[PBEsol] Li2FeGeSe4 [Pmn2_1]: volume = 22.8 Å³/atom
[PBEsol] SrAl2O4 [P2_1], (010) plane strained biaxially by -1.5%: volume = 13.4 Å³/atom; vs lab value: unstrained SrAl2O4 (P21): volume 13.71 Å³/atom (diffraction)
[HSE06] Sr2FeCuO4 [C2/m], at 4.5 GPa: volume = 14.3 Å³/atom
[vdW-DF2] P [Pm-3m]: volume = 17.1 Å³/atom; vs lab value: P (Cmce): volume 19.03 Å³/atom (293 K, diffraction)
[r2SCAN] La2AsN [P4/mmm], uniaxial strain ε = -1.2% along [110]: volume = 24.5 Å³/atom
[PET-MAD-S 1.6 (machine-learned potential)] Cd5HgS3Te3 [Cm], (001) plane strained biaxially by +1.6%: volume = 30.5 Å³/atom
[PBEsol] CaAg2Se4 [I4_1/a]: volume = 23.9 Å³/atom
[PBEsol] ZrNbCu2Sn4 [Cm], at 16 GPa: volume = 16.9 Å³/atom
[MACE-MPA-0 (machine-learned potential)] YTaN2 [P3m1], 25% unlike-species pairs, P3m1 ordering: volume = 12.4 Å³/atom
[vdW-DF2] Li3CrO8 [I-42m]: volume = 10.3 Å³/atom
[PET-OMat-S (machine-learned potential)] Hg3ZnSe2Te2 [R3m]: volume = 32.0 Å³/atom
[r2SCAN+rVV10] Mo2Ti3Hf2N7 [R3m]: volume = 10.2 Å³/atom
[r2SCAN] cubic TiS2 [Fd-3m]: volume = 19.7 Å³/atom; vs lab value: TiS2 (C2/m): volume 39.12 Å³/atom (diffraction)
[HSE06] ScCr2Ge2 [I4/mmm], -0.5% biaxial strain in the (001) plane: volume = 17.3 Å³/atom
[r2SCAN] TaNbRe4Mo2 [P-4m2]: volume = 15.7 Å³/atom
[r2SCAN] Ba2AgAl2O6 [C2/m]: volume = 17.0 Å³/atom